DFT results

With DFT-r2SCAN, we obtain for Au incorporated on the Cd sublattice in Mg2Ag3Cd3 (space group P-6m2) (sublattice concentration 1/9) (remark: doubtful) a DOS within ~0.4 eV of EF of 0.268 states/eV per atom. With DFT-HSE06, we obtain for neutral antisite Al on the Ta sublattice (site 2 of 2) in Ta2MoAlN2 (space group P2_1/m) (periodic cell with 24 atoms) a DOS within ~0.4 eV of EF of 0.159 states/eV per atom. Calculations on Cd incorporated on the Mg sublattice in MgNi4P2 (space group P4_2/mnm) (sublattice concentration 1/4) with r2SCAN+SOC yield a DOS within ~0.4 eV of EF of 0.519 states/eV per atom. With DFT (LDA), we obtain for MgNi5AsP (space group C2/c) a DOS within ~0.4 eV of EF of 0.608 states/eV per atom. With TM, we obtain for Ag substituting for Ir (site 1 of 4) in ScTi2Ir9 (space group P4/mmm) (11.1% Ag) a DOS within ~0.4 eV of EF of 0.776 states/eV per atom. Calculations on a neutral Ge vacancy (next to 3 Hf and 6 Mo) in HfMoGe (space group P31m) (periodic cell with 27 atoms) with DFT-r2SCAN yield a DOS within ~0.4 eV of EF of 0.563 states/eV per atom. Calculations on O incorporated on the Se sublattice in 2H-niobium diselenide (space group P6_3/mmc) (sublattice concentration 1/16) with r2SCAN+D3(BJ) (remark: doubtful: the cells may differ in a second way, such as a distortion that only some of them made, so their differences needn't come from the stated change) yield a DOS within ~0.4 eV of EF of 0.665 states/eV per atom. With rev-vdW-DF2, we obtain for Au incorporated on the Al sublattice (next to 8 Al and 4 Ti) in TiAl2 (space group I4_1/amd) (sublattice concentration 1/16) a DOS within ~0.4 eV of EF of 0.465 states/eV per atom. With DFT-PBEsol, we obtain for Cr substituting for Ta in theta-TaN (space group P-6m2) (1 in 18) a DOS within ~0.4 eV of EF of 0.166 states/eV per atom. Calculations on neutral antisite Ag on the Sc sublattice (next to 7 Ag, 1 Cu and 6 Sc) in Sc6Ag5Cu (space group Immm) (periodic cell with 24 atoms) with DFT-HSE06 yield a DOS within ~0.4 eV of EF of 0.551 states/eV per atom. Calculations on Mn2IrPtSn2 (space group P-4m2) with optB88-vdW yield a DOS within ~0.4 eV of EF of 0.776 states/eV per atom, a spin polarization near the Fermi level of -26.61 % and a max. atomic spin moment ms of 3.578 μB. Experimentally, MnPt0.5Ir0.5Sn (alloy, cubic half-Heusler, F-43m) has an ordered moment of 3.17 μB (for Mn, 2 K, powder neutron diffraction). With r2SCAN-L, we obtain for Pb incorporated on the Mg sublattice in MgLaCuGa2 (space group I-4m2) (sublattice concentration 1/5) a DOS within ~0.4 eV of EF of 0.416 states/eV per atom. Calculations on As substituting for Ge (6-fold site) in Ni3Ge2 (space group P2/c) (1 in 12) with MS-PBEl yield a DOS within ~0.4 eV of EF of 0.503 states/eV per atom. With DFT-PBEsol, we obtain for In substituting for Ga in Ir3Ga2Al (space group P4/mmm) (1 in 8) (remark: doubtful: the average over energy may be far from the value at the Fermi level itself, and can even change the other way) a DOS within ~0.4 eV of EF of 0.273 states/eV per atom. With DFT (LDA), we obtain for P incorporated on the Ge sublattice (site 2 of 6) in Ge6Si5C (space group Pm) (sublattice concentration 1/12) a DOS within ~0.4 eV of EF of 0.147 states/eV per atom. Calculations on Zr6C2NSe3 (space group C2/m) with vdW-DF2 yield a DOS within ~0.4 eV of EF of 0.399 states/eV per atom. With r2SCAN+D3(BJ), we obtain for a neutral C interstitial defect in Cu6BiO8 (space group Fm-3m) (periodic cell with 30 atoms) a DOS within ~0.4 eV of EF of 0.467 states/eV per atom. Calculations on a neutral B interstitial defect in Ta2WSe4Te2 (space group P3m1) (periodic cell with 36 atoms) with vdW-DF-cx (remark: doubtful: the cells may differ in a second way, such as a distortion that only some of them made, so their differences needn't come from the stated change) yield a DOS within ~0.4 eV of EF of 0.480 states/eV per atom. With r2SCAN+rVV10, we obtain for VCr3 (space group P4/mmm) a DOS within ~0.4 eV of EF of 0.566 states/eV per atom. Calculations on Cu2ZnO3 (space group Pmmn) with DFT-HSE06 yield a DOS within ~0.4 eV of EF of 0.225 states/eV per atom. With HSEsol, we obtain for a neutral Li interstitial defect in Sn4S4Se3Te (space group Pm) (periodic cell with 24 atoms) a DOS within ~0.4 eV of EF of 0.146 states/eV per atom. With r2SCAN+D3(BJ), we obtain for a neutral Ti-on-Sn antisite (site 2 of 3) in TiSn3NbS10 (space group P3m1) (45-atom cell) a DOS within ~0.4 eV of EF of 0.238 states/eV per atom. Calculations on NbVIr6 (space group P-6m2) with DFT-r2SCAN yield a DOS within ~0.4 eV of EF of 0.424 states/eV per atom, a G_Hill of 198.9 GPa, a Young's modulus (Voigt–Reuss–Hill average) of 499.7 GPa, a mixing energy relative to VIr3 and NbIr3 in the P63/mmc structure of 20.27 meV/atom, a Hill-averaged Poisson ratio of 0.256 and an aggregate compressional wave velocity VP of 5.682 km s⁻¹. Calculations on LaMnRuC2 (space group I-4m2) with DFT-r2SCAN yield a DOS within ~0.4 eV of EF of 0.435 states/eV per atom, a spin polarization near the Fermi level of -21.18 % and a max. atomic spin moment ms of 2.706 μB. Calculations on Se substituting for Mo in MoP2 (space group Cmc21) (1 in 12) with DFT-HSE06 yield a DOS within ~0.4 eV of EF of 0.116 states/eV per atom. Calculations on S incorporated on the Cl sublattice in strontium copper oxychloride (Sr2CuO2Cl2) (space group I4/mmm) (sublattice concentration 1/10) with r2SCAN+SOC yield a DOS within ~0.4 eV of EF of 0.155 states/eV per atom. Calculations on Ti3Pd4 (space group R-3) with HISS yield a DOS within ~0.4 eV of EF of 0.511 states/eV per atom. With HSE03, we obtain for neutral antisite As on the P sublattice (site 2 of 2) in La6As2P3S (space group C2/m) (periodic cell with 36 atoms) a DOS within ~0.4 eV of EF of 0.192 states/eV per atom. Calculations on LaPt6Ga4 (space group P-6m2) with DFT-HSE06 yield a DOS within ~0.4 eV of EF of 0.345 states/eV per atom. Calculations on Mg2In9Sn (space group P4/mmm) with DFT-PBEsol yield a DOS within ~0.4 eV of EF of 0.433 states/eV per atom. Calculations on a neutral O vacancy (site 3 of 4) in TiHf2NbO8 (space group P1) (periodic cell with 36 atoms) with DFT-HSE06 yield a DOS within ~0.4 eV of EF of 0.057 states/eV per atom, a spin polarization near the Fermi level of 69.92 %, a M_tot per cell of 3 μB and a max. atomic spin moment ms of 0.692 μB. With MGGAC, we obtain for a neutral Ru vacancy (next to 8 Si) in Ru8GeSi7 (space group P4/mmm) (periodic cell with 32 atoms) a DOS within ~0.4 eV of EF of 0.239 states/eV per atom.